Calculated properties

A substitutional Sb impurity at the Mg site in Mg2PN3 (No. 36) (with 25% antimony) was studied in DFT-LDA, where its calculated gap between filled and empty levels equals 0.000 eV.
Within r2SCAN meta-GGA, P substituting for O (3-fold site) in RbH3O2 (Cc) (1 in 12) is found to have a substitution energy of 5.11 eV.
Within HSE06 hybrid DFT, Mg5ZnO6 (No. 47) is found to have a calculated widest gap near the Fermi level of 5.237 eV and a calculated gap between filled and empty levels of 5.237 eV.
Within HSE06 hybrid DFT, the (010) surface of SrCuMnTe3 (P21/m) (8.3 Å film) is found to have a density of states within about 0.2 eV of the Fermi level of 0.224 states/eV per atom, a spin polarisation near the Fermi level of 97.73 % and a largest spin moment on one atom of 4.426 μB.
Within DFT (PBEsol), Hf substituting for Ti (11-fold site) in Ti2As (P31m) (1 in 18) is found to have a substitution energy of -0.04 eV.
In the lab, undoped Mg2SiO4 (forsterite, Pnma) shows a band gap of 8.8 eV (298 K, approximate value). A substitutional Cu impurity at the Si site in Mg2SiO4 (magnesium orthosilicate) (No. 164) (1 of 6 replaced) was studied in r²SCAN0, where its calculated widest gap near the Fermi level equals 4.080 eV, its calculated gap between filled and empty levels equals 3.349 eV, its net spin moment of the cell equals 3 μB and its largest spin moment on one atom equals 1.038 μB.
MgAg2SiTe4 (No. 121) was studied in DFT (PBEsol), where its lowest optical phonon at the zone centre (negative if imaginary) equals 29.90 cm⁻¹.
A (11-20) film of Ti2SnN (about 8 Å thick (on the ordered crystal's own axes), with Ge for the outermost Sn) was studied in r2SCAN meta-GGA, where its net magnetic moment equals 0.09 μB/atom.
Nb2WSe2S4 (No. 8) was studied in HSE06+D3(BJ), where its density of states within about 0.4 eV of the Fermi level equals 0.240 states/eV per atom.
Within HISS, a film with its surfaces parallel to the (100) planes of Mg2LaSnGe (around 9 angstroms thick, outermost magnesium swapped out for cadmium) is found to have a work function of 3.29 eV.
Experimentally, undoped AlH3 (R-3c) has an optical gap of 3.72 eV (powder, UV-vis diffuse reflectance absorption edge). A neutral H monovacancy (site 4 of 4) in α′-alane (simulation box of 72 atoms) was studied in TPSSh, where its calculated widest gap near the Fermi level equals 1.795 eV, its calculated gap between filled and empty levels equals 1.646 eV, its net spin moment of the cell equals 1 μB and its largest spin moment on one atom equals 0.089 μB.
Mg3Zn2SSe4 (C2) was studied in PBEsol+D3(BJ) (remark: doubtful: it includes the strain energy of another functional's geometry), where its energy of mixing from Zn5SSe4 and Mg5SSe4 in the I-4 structure equals 14.08 meV/atom.
Within r2SCAN meta-GGA, InAl2Sb3 (No. 44) is found to have a volume of 31.3 Å³/atom.
In the lab, TaNO (P21/c) shows a band gap of 2.5 eV. beta-TaNO (P21/c) was studied in evGW@r²SCAN, where its calculated widest gap near the Fermi level equals 2.924 eV and its calculated gap between filled and empty levels equals 2.924 eV.
Nb3VO10 (No. 6) was studied in SOGGA (remark: doubtful: it includes the strain energy of another functional's geometry), where its formation energy equals -2.57 eV/atom.
A neutral C interstitial in Y3Co2Al9 (No. 71) (28-atom supercell, referenced to the pure elements) was studied in r2SCAN meta-GGA, where its formation energy equals 0.13 eV.